Simulation summary

crystal & symmetry & case & theory & calculated bandgap energy [eV] & measured \\
\hline
AgAl3As2Te2 & P-4m2, No. 115 & - & DSH & 1.80 & - \\
Mo2VRh & P4/mmm, No. 123 & - & HSE06 hybrid DFT & 0.00 & - \\
LaBiAl2O6 & Imm2, No. 44 & -1.5% uniaxial strain along [100] & r2SCAN meta-GGA & 3.90 & - \\
ScIn2GaN4 & C2/m & +3% biaxial strain in the (010) plane & HSE06 hybrid DFT & 1.55 & - \\
ordered GaP0.75Sb0.25 & R3m, No. 160 & - & HISS+SOC & 0.56 & - \\
MgSc2SnO6 & R3, No. 146 & - & DFT (PBEsol) & 3.77 & - \\
Sr5MgS6 & C2/m & - & HSE06 hybrid DFT & 3.54 & - \\
SnPbSi & Imm2, No. 44 & on the lattice of SnGeSi & HSE12s & 0.00 & - \\
wurtzite CdS & P63mc & +2% uniaxial strain along [0001], other dimensions held & LC-ωPBE & 6.96 & unstrained CdS (P63mc): band gap = 2.4 eV (bulk) \\
HgMg2SSe2 & P3m1, No. 156 & - & HSE06 hybrid DFT & 1.51 & - \\
silver & - & +1.6% uniaxial strain along [111] & DFT (PBEsol) & 0.00 & unstrained Ag (Fm-3m): band gap = 0 eV (a metal, no gap) \\
lanthanum ditelluride & C2/m, No. 12 & +1.5% uniaxial strain along [100], other dimensions held & HSE06 hybrid DFT & 1.01 & - \\
BaYPt2 & P4/mmm, No. 123 & - & HSE06 hybrid DFT & 0.00 & - \\
Y2AlSi2 & Immm, No. 71 & +0.5% biaxial strain in the (001) plane & DFT-LDA & 0.00 & - \\
Cu2Ga2Sn & P-3m1, No. 164 & - & HSE06 hybrid DFT & 0.00 & - \\
AlAsSiS & P3m1, No. 156 & - & r²SCAN+D3(BJ) & 1.34 & - \\
La2NiSn3 & Pmm2, No. 25 & - & HSEsol & 0.00 & - \\
TiMo2Ru & Immm, No. 71 & - & HSE06 hybrid DFT & 0.00 & - \\
Ti3C2 & R-3c, No. 167 & - & HSE06 hybrid DFT & 0.00 & - \\
Ta2O5 & Pmmn & - & PBE0 & 4.52 & Ta2O5 (phase not stated): band gap = 4.0 eV (n-type) \\
B11 TiAu & P4/nmm & +1.6% uniaxial strain along [001] & DFT (PBEsol) & 0.00 & - \\
LaNi2P2 & I4/mmm, No. 139 & +2% biaxial strain in the (001) plane, other dimensions held & HSEsol+SOC & 0.00 & unstrained LaNi2P2 (I4/mmm): band gap = 0 eV (a metal, no gap) \\
lithium hafnate & Cmmm, No. 65 & - & WC & 4.00 & - \\
Ta2SiB & P63/mmc, No. 194 & - & DFT (PBEsol) & 0.00 & - \\
ZrNbGe2Sb2 & P4mm, No. 99 & -2% biaxial strain in the (001) plane & rev-vdW-DF2 & 0.00 & - \\
Ga2STe2 & Imm2 & at 2 GPa & HSE12 & 2.40 & - \\
K2In2As2O & C2/m & - & HSE06 hybrid DFT & 1.43 & - \\
ScAgO2 & P63/mmc, No. 194 & at 16 GPa & HSE06 hybrid DFT & 3.61 & ScAgO2 (R-3m) at ambient pressure: optical gap = 3.8 eV (powder, diffuse reflectance) \\
Mg2Ge4TeS2Se3 & Cm, No. 8 & - & HSE06 hybrid DFT & 0.84 & - \\
KLiCu2Br4 & I222, No. 23 & -1% uniaxial strain along [010] & HISS & 4.02 & - \\
Ga3AlSb4 & P-4m2 & - & WC & 0.23 & - \\
BaSr3Mg2As2P2 & Cm, No. 8 & - & DFT (PBEsol) & 0.98 & - \\